1. ordered InAs0.5Sb0.5 in P4/nmm, #129, (100) slab, 11.3 Å thick film: mBEEF theoretical band gap 0.00 eV; vs measured: InAs0.5Sb0.5 (alloy, zinc blende, F-43m): band gap = 0.11 eV (film, 5 K, magneto-infrared transmission)
2. In2AlAs2Sb in Cm, #8, (010) slab, 10.8 Å thick film: HSE06 hybrid DFT theoretical band gap 1.36 eV
3. Ga2AlPAs2 in Imm2, #44: HSE06 hybrid DFT theoretical band gap 2.09 eV
4. PrRu2P2 in I4/mmm, #139: HSE06 hybrid DFT theoretical band gap 0.00 eV
5. NbCoTe2 in Cmce, sheet, 1 layer: r2SCAN meta-GGA theoretical band gap 0.00 eV
6. MgS2C2O6F6 in R-3, #148, sheet, 1L: HSE06+D3 theoretical band gap 8.85 eV
7. ordered YGa0.2Al0.8 in P4/mmm, #123, (110) slab, 5.0 Å thick film: r2SCAN meta-GGA theoretical band gap 0.00 eV
8. Cu8Si in I4/mmm, #139, (100) slab, 7.5 Å thick film: HSE12 theoretical band gap 0.00 eV
9. HgS in P42/mnm, (001) surface, 12.5 Å film: HSEsol+SOC theoretical band gap 1.23 eV; vs measured: bulk HgS (α (trigonal)): band gap = 2.0 eV
10. Sr2AlGeAs in P2_1/m, #11: HSEsol theoretical band gap 0.57 eV
11. Mg4AgGa5 in P4/mmm, #123, (110) slab, 6.3 Å thick film: r2SCAN+SOC theoretical band gap 0.00 eV
12. Sm2CN2O2 in P-3m1, #164: HSE12s (remark: doubtful) theoretical band gap 4.79 eV
13. Pd6AuZn2, (010) film, ~11 Å thick ({001} of the parent tetragonal lattice): HSE06 hybrid DFT theoretical band gap 0.00 eV
14. Mo2GaC in R3m, #160, (11-20) slab, 4.5 Å thick film: HSE06 hybrid DFT theoretical band gap 0.00 eV; vs measured: bulk Mo2GaC (MAX phase, P63/mmc): band gap = 0 eV (a metal, no gap)
15. Mn4Co3Ni in I4/mmm, #139, (100) slab, 8.0 Å thick film: HSE12 theoretical band gap 0.00 eV
16. CaPtPdIn in F-43m, #216, (110) slab, 4.7 Å thick film: rev-vdW-DF2 theoretical band gap 0.00 eV